Calculated properties

AgGaS2 [Pmn21], (100) surface, 7.8 Å film
functional: r2SCAN+D3(BJ)
computed smallest direct gap: 2.035 eV
observed: bulk AgGaS2 (chalcopyrite, I-42d): band gap 2.6 eV (direct, approximate)

monoclinic K2HOBr [#11]
functional: PBE0@PBE
computed smallest direct gap: 6.060 eV

Sc6TeO12 [R-3]
functional: DFT-r2SCAN
computed smallest direct gap: 4.312 eV

orthorhombic zinc germanium nitride, (010) slab, film thickness 6.4 Å
functional: DFT-PBEsol
computed smallest direct gap: 1.691 eV
observed: bulk ZnGeN2 (Pna21): band gap 3.42 eV (powder)

Na2Cu2ZrS4 [C2/m], (001) surface, 6.5 Å film
functional: HSE12s
computed smallest direct gap: 1.050 eV

HgZn2S3 [Cmc21]
functional: HSE12
computed smallest direct gap: 2.164 eV

orthorhombic HfCu2BaSe4 [#23], (001) slab, film thickness 4.2 Å
functional: DFT-PBEsol
computed smallest direct gap: 2.236 eV

orthorhombic SrGeOSe2 [#19], (100) slab, film thickness 7.0 Å
functional: DFT-HSE06
computed smallest direct gap: 3.363 eV
observed: bulk SrGeOSe2 (P212121): band gap 3.16 eV (UV-vis diffuse reflectance)

tetragonal actinium oxybromide (AcOBr) [#129], (101) slab, film thickness 11.1 Å
functional: HSE12s
computed smallest direct gap: 4.054 eV

trigonal Sn2TeS6 [#162], free-standing 2D crystal, 2-layer-thick film
functional: r2SCAN+D3(BJ)
computed smallest direct gap: 1.808 eV

monoclinic ThBa2Li2S5 [#12]
functional: DFT (LDA)
computed smallest direct gap: 2.042 eV

monoclinic YSeO3F [#11], (010) slab, film thickness 7.0 Å
functional: HISS
computed smallest direct gap: 6.605 eV